DFT results

According to DFT (LDA), CdAlGaSe₃Te [P1] (+3% isotropic strain within the (100) plane) has a calculated smallest direct gap of 1.389 eV.
According to AFQMC, C₃Si₅ [I4̄2m] has a cohesive energy of 5.718 eV/atom.
At the DFT-PBEsol level, In₆P₅Sb [P3m1] (remark: without LO-TO splitting) shows a top optical phonon of 323 cm-1.
At the HISS level, InAl₂BAs₄ [P3m1] (with the lattice vectors of InAl₂BP₄) shows a calculated smallest direct gap of 0.537 eV.
At the hybrid DFT (HSE06) level, K2AuAs [Cmcm] shows a mean electron mass of 0.32 m_e.
According to DFT (LDA), SrAlInSnO₆ [R3] (remark: doubtful: it includes the strain energy of another functional's geometry) has an energy of formation of -2.55 eV/atom.
According to PET-MAD-S 1.6 (machine-learned potential), emplectite (CuBiS₂) has a volume of 22.1 Å³/atom. Measurements on it find a volume of 21.81 Å³/atom (diffraction).
At the hybrid DFT (HSE06) level, KAuO [I4/mmm] shows a calculated band gap of 2.76 eV.
At the r²SCAN0 level, SnZnS₂ [R3m] shows a calculated band gap of 2.34 eV.
At the rigid-ion Morse (force field) level, strontium aluminate [Fd3̄m] shows a lowest optical phonon at the zone centre (negative if imaginary) of -167.9 cm⁻¹.
At the PET-OMAD-S (machine-learned potential) level, MgCdZn₂Te₄ [Amm2] shows a volume of 32.5 Å³/atom.
According to DFT-PBEsol, TiVO₄ [Pnc2] has a volume of 9.8 Å³/atom.
At the DD-r²SCANH level, Mg₂Cd₃Se₅ [I4̄m2] (+0.5% isotropic strain within the (001) plane) shows a calculated smallest direct gap of 2.801 eV.
According to hybrid DFT (HSE06), Ba₂YO₄ [I4/mmm] (with the lattice vectors of Ba₂InO₄) has a calculated band gap of 0.00 eV.
At the HSE06+D3(BJ) level, carbon ditelluride [Pa3̄] (under 3 GPa) shows a calculated smallest direct gap of 1.063 eV.
At the DFT (LDA) level, VHfS₃Se [P3m1] shows a net moment of 0.17 μB/atom.
According to BEEF-vdW, Cs₂PbCl₂At₂ [I4/mmm] has a mean electron mass of 0.39 m_e.
According to DFT (LDA), Ni₃Ag₃O₄ [R3̄m] has a calculated band gap of 0.00 eV.
At the hybrid DFT (HSE06) level, Ba₂O₈I₃Br [C2] shows a calculated band gap of 2.46 eV.
At the PBEsol+SOC level, CaLaCeZn [I4/mmm] shows a net moment of 0.26 μB/atom.
At the DFT (r2SCAN) level, Ga₄As₂BiP [I4̄] (-0.8% isotropic strain within the (110) plane) shows a lowest optical phonon at the zone centre (negative if imaginary) of 65.32 cm⁻¹.
At the DFT-PBEsol level, CoNiB [Fmmm] shows a net moment of 0.19 μB/atom.
At the PET-OMAD-S (machine-learned potential) level, In₂Al₃Sb₅ [I4̄m2] shows an elastic constant C44 of 31.48 GPa, a Poisson's ratio (Hill average) of 0.274, a Vickers hardness (empirical estimate) of 3.652 GPa, a longitudinal speed of sound in a polycrystal of 3.981 km/s, a transverse speed of sound in a polycrystal of 2.222 km/s and an elastic Debye temperature of 234.1 K.
According to hybrid DFT (HSE06), Sr₂NbO₄ [I4/mmm] (under 5 GPa) (remark: without LO-TO splitting) has a top optical phonon of 659 cm-1.
According to hybrid DFT (HSE06), La₄Zn₄Ge₂InSn [Imm2] (remark: doubtful: the cell and its end members may not have kept one structure) has an energy of mixing from La2Zn2GeSn and La2Zn2GeIn in the P-6m2 structure of 2.941 meV/atom.
At the PET-OMat-S (machine-learned potential) level, HfNb₂C₂N [P3m1] shows a volume of 11.6 Å³/atom.
According to DFT-PBEsol, NaPbTeF [P4/nmm] (under 6 GPa) has a lowest optical phonon at the zone centre (negative if imaginary) of 50.74 cm⁻¹, a mean electronic relative permittivity of 8.527 and a long-wavelength refractive index (mean over directions) of 2.920.
At the revTPSS level, Sc₂Ge [P3̄m1] shows a density of states within about 0.2 eV of the Fermi level of 1.200 states/eV per atom and a mean Fermi velocity of 2.029 10⁵ m/s.
At the r²SCAN+rVV10 level, TiZrGeSe₆ [R3] shows an energy of formation of -0.95 eV/atom.
At the DFT-PBEsol level, MgZn3S3Te [Pmn21] shows a bulk modulus of 64 GPa.
According to DFT (r2SCAN), Zn4SSe2Te [Pmm2] has a volume of 23.3 Å³/atom.
According to rVV10, WCr₂O₈ [P3̄m1] (with the lattice vectors of WMo₂O₈) has a density of states within about 0.4 eV of the Fermi level of 0.361 states/eV per atom.